Computed values

At the PBEsol+DMFT level, the orthorhombic CoGe(100) surface in Pnma (8.0 Å slab) shows a theoretical band gap of 0.00 eV. In experiments on bulk CoGe (P213), the band gap is 0 eV (metallic, no gap).
According to DFT-HSE06, tetragonal BiGa2Ir4Nb4Sb in I-4 has a theoretical band gap of 1.04 eV.
According to rSCAN, Li2BeGe in F-43m has a theoretical band gap of 0.42 eV.
At the DFT-HSE06 level, the (110) surface of RuNi3Al4 in P4/mmm (10.4 Å film) shows a theoretical band gap of 0.00 eV.
According to DFT-HSE06, CsFe2P2 in I4/mmm has a theoretical band gap of 0.00 eV.
According to DFT-HSE06, the (010) surface of La2YIn3Te6 in C2/m (6.7 Å film) has a theoretical band gap of 0.60 eV.
At the DFT-HSE06 level, the (010) surface of NbV2C in Cmcm (4.4 Å film) shows a theoretical band gap of 0.00 eV.
At the DFT-HSE06 level, the trigonal Ba3Se2Po(10-10) surface in P-3m1 (12.3 Å slab) shows a theoretical band gap of 1.76 eV.